Simulation summary

Within DFT-PBE, GeN$_8$Si$_5$ (I$\bar{4}$) (biaxially strained by +1.5% in the (100) plane) is found to have a cell length c of 6.683 Å, a density of 3.783 g cm⁻³, a mean nearest-neighbour (NN) spacing of 1.765 Å, a minimum distance from Si to its nearest neighbors of 1.746 Å, a d$_{max}$ from Si to its first coordination shell of 1.785 Å and a relative change in the (100) interplanar spacing of -1.516 %.
Fe2CoNi (P4/mmm) (-2.25% uniaxial strain along [100]) was studied in DFT-PBEsol, where its cell length c equals 3.469 Å, its density equals 8.884 g cm⁻³, its mean nearest-neighbour (NN) spacing equals 2.458 Å, its minimum distance from Fe to its nearest neighbors equals 2.458 Å, its d$_{max}$ from Fe to its first coordination shell equals 2.486 Å and its mean strain normal to the load axis equals 0.717 %.
Within DFT-PBE, stannite Cu$_2$MnS$_4$Sn (biaxially strained by +1.5% in the (100) plane) is found to have a cell length c of 11.05 Å, a density of 4.265 g cm⁻³, a mean nearest-neighbour (NN) spacing of 2.355 Å, a minimum distance from Cu to its nearest neighbors of 2.325 Å, a d$_{max}$ from Cu to its first coordination shell of 2.333 Å and a relative change in the (100) interplanar spacing of -2.008 %. In experiments on unstrained Cu2MnS4Sn (tetragonal, I-42m), the density is 4.32 g/cm³ (X-ray density). In experiments on unstrained Cu2MnS4Sn (I-42m), a = 5.514, c = 10.789 Å (single crystal, 15.2 K, single-crystal neutron diffraction).
Within DFT-PBEsol, Ba3ZrTi2O9 (P4/mmm) (+1.5% biaxial strain in the (100) plane) is found to have a cell length c of 12.25 Å, a density of 6.078 g cm⁻³, a mean nearest-neighbour (NN) spacing of 2.167 Å, a minimum distance from Ba to its nearest neighbors of 2.809 Å, a d$_{max}$ from Ba to its first coordination shell of 2.991 Å and a relative change in the (100) interplanar spacing of -0.879 %.